DFT results

MgCl₂ (space group #58) by SevenNet-0 (machine-learned potential) (remark: without LO-TO splitting) → highest phonon wavenumber at q = 0 (without LO–TO splitting) 285 cm^-1
hawleyite (CdS), pressurized to 2 GPa by DFT-PBEsol (remark: without LO-TO splitting) → highest phonon wavenumber at q = 0 (without LO–TO splitting) 248 cm^-1 [measured: CdS (F-43m): highest zone-centre phonon = 246 cm⁻¹ (film, 4.1 nm, 100 K, in situ resonant Raman)]
MoSnCu₆S₈ (space group #6) by PET-MAD-S 1.6 (machine-learned potential) (remark: without LO-TO splitting) → highest phonon wavenumber at q = 0 (without LO–TO splitting) 406 cm^-1
wurtzite GaSb (space group P63mc), +2.4% uniaxial strain along [11-20] by DFT-r2SCAN (remark: without LO-TO splitting) → highest phonon wavenumber at q = 0 (without LO–TO splitting) 224 cm^-1 [measured: GaSb (F-43m): highest zone-centre phonon = 226 cm⁻¹ (by Raman scattering, on a bulk sample)]
Nb₂LiRbO₆ (space group #146) by MACE-MPA-0 (machine-learned potential) (remark: without LO-TO splitting) → highest phonon wavenumber at q = 0 (without LO–TO splitting) 755 cm^-1
B2 MgLa by DFT-PBE (remark: without LO-TO splitting) → highest phonon wavenumber at q = 0 (without LO–TO splitting) 194 cm^-1
Cd2SSe (space group P3m1), -4.5% biaxial strain in the (0001) plane by DFT-PBEsol (remark: without LO-TO splitting) → highest phonon wavenumber at q = 0 (without LO–TO splitting) 285 cm^-1
InBAl2P4 (space group Pm), on the lattice of InBAl2As4 by DFT (LDA) (remark: without LO-TO splitting) → highest phonon wavenumber at q = 0 (without LO–TO splitting) 568 cm^-1
Al₂W₃Ta₃C₄ (space group #164) by PET-OMat-S (machine-learned potential) (remark: without LO-TO splitting) → highest phonon wavenumber at q = 0 (without LO–TO splitting) 688 cm^-1
Zr₂Sn₂CGe₃ (space group #160) by PET-OMat-S (machine-learned potential) (remark: without LO-TO splitting) → highest phonon wavenumber at q = 0 (without LO–TO splitting) 463 cm^-1
NiCoW₂ (space group #47) by PET-OMat-S (machine-learned potential) (remark: without LO-TO splitting) → highest phonon wavenumber at q = 0 (without LO–TO splitting) 237 cm^-1
InPS₄ (space group #82) by DFT-PBEsol (remark: without LO-TO splitting) → highest phonon wavenumber at q = 0 (without LO–TO splitting) 542 cm^-1
In2NP (space group P3m1) by DFT (LDA) (remark: without LO-TO splitting) → highest phonon wavenumber at q = 0 (without LO–TO splitting) 493 cm^-1
CuAu-ordered GaInSb₂ (space group #115), biaxially strained by -1% in the (001) plane by CHGNet 0.3.0 (machine-learned potential) (remark: without LO-TO splitting) → highest phonon wavenumber at q = 0 (without LO–TO splitting) 132 cm^-1
cubic perovskite MoBaO₃ (space group #221), pressurized to 2 GPa by DFT-PBEsol (remark: without LO-TO splitting) → highest phonon wavenumber at q = 0 (without LO–TO splitting) 577 cm^-1
Zn₂Hg₃Cd₃Se₈ (space group #35), +2.4% biaxial strain parallel to (001), zero out-of-plane strain by DFT-PBEsol (remark: without LO-TO splitting) → highest phonon wavenumber at q = 0 (without LO–TO splitting) 192 cm^-1
BiZnK (space group #129) by DFT (LDA) (remark: without LO-TO splitting) → highest phonon wavenumber at q = 0 (without LO–TO splitting) 173 cm^-1
MgGeSi₂P₄ (space group #82) by PET-OMat-S (machine-learned potential) (remark: without LO-TO splitting) → highest phonon wavenumber at q = 0 (without LO–TO splitting) 463 cm^-1
hexagonal Gd2O3 (space group P-3m1) by CHGNet 0.3.0 (machine-learned potential) (remark: without LO-TO splitting) → highest phonon wavenumber at q = 0 (without LO–TO splitting) 450 cm^-1 [measured: Gd2O3 (Ia-3): highest zone-centre phonon = 569 cm⁻¹ (powder, Raman)]
Zr₃MgSr₄O₁₀ (space group #119) by CHGNet 0.3.0 (machine-learned potential) (remark: without LO-TO splitting) → highest phonon wavenumber at q = 0 (without LO–TO splitting) 714 cm^-1
OsPAs (space group Pmn21) by MACE-MPA-0 (machine-learned potential) (remark: without LO-TO splitting) → highest phonon wavenumber at q = 0 (without LO–TO splitting) 408 cm^-1
Zn3WS6 (space group Fm-3m) by PET-OMat-S (machine-learned potential) (remark: without LO-TO splitting) → highest phonon wavenumber at q = 0 (without LO–TO splitting) 444 cm^-1
PbTiSb2 (space group R3m), -1.2% uniaxial strain along [0001] by DFT-PBE (remark: without LO-TO splitting) → highest phonon wavenumber at q = 0 (without LO–TO splitting) 252 cm^-1
TiSiC₂ (space group #156), biaxially strained by +1% in the (0001) plane by DFT (LDA) (remark: without LO-TO splitting) → highest phonon wavenumber at q = 0 (without LO–TO splitting) 729 cm^-1